DFT results

According to DFT-PBE, LaTaO₄ (space group #13) has a mh* (harmonic average over directions) of 1.912 mₑ. At the DFT (LDA) level, BiInGa2O6 (space group P-3m1) shows a mh* (harmonic average over directions) of 1.925 mₑ, an isotropic shear modulus μ (Hill approximation) of 64.52 GPa, a Young's modulus (Voigt–Reuss–Hill average) of 173.0 GPa, a stiffness matrix element C11 of 241.5 GPa and a stiffness matrix element C12 of 141.7 GPa. According to SevenNet-0 (machine-learned potential), GaAl₂BSb₄ (space group #156) has a ΔEf of 0.09 eV/atom. According to DFT-PBEsol, MnWB₂ (space group #38) has a mass density of 11.61 g/cc, an average distance from each atom to its closest neighbor of 2.030 Å, a unit-cell parameter a of 3.003 Å, a lattice parameter b of 3.079 Å, a c-axis length of 8.054 Å and a ⟨d⟩ from the B site to its 2 NNs of 1.819 Å. According to DFT-r2SCAN, Hg₃P₂ (space group #224) has an average volume per atom of 25.1 Å3/atom. At the PET-OMAD-S+D3(BJ) (machine-learned potential) level, ZrSnS₄ (space group #10) (uniaxial ε_[001] = +2%, ε⊥ = 0) shows a frequency of the lowest Γ-point optical mode (negative values denote imaginary frequencies) of 57.27 cm⁻¹. At the DFT-PBEsol level, B₄N₃P (space group #38) shows an average volume per atom of 7.3 Å3/atom. At the DFT-PBEsol level, 2H-CuScO₂ (ε_biax = -3% in the (0001) plane) (remark: doubtful) shows a mh* (harmonic average over directions) of 1.566 mₑ and a mean in-plane stress (negative in compression) of -7.601 GPa. According to DFT-PBE, WMoS₄ (space group #187) (remark: doubtful: it includes the strain energy of another functional's geometry) has a ΔEf of -0.88 eV/atom. According to SCAN, anatase-type SnO2 (space group I41/amd) has an average volume per atom of 13.6 Å3/atom. When SnO2 (P42/mnm) is measured, the volume is 11.92 Å³/atom (diffraction). According to DFT-PBE, FeMnPdNi (space group #47) has a unit-cell parameter a of 3.646 Å, a lattice parameter b of 3.787 Å, a c-axis length of 3.806 Å, a mass density of 8.718 g/cc and an average distance from each atom to its closest neighbor of 2.628 Å. At the r2SCAN+SOC level, a two-dimensional (2D) nanosheet of MoReS₄ shows a N(E) within ~0.2 eV of EF of 0.555 states/eV per atom.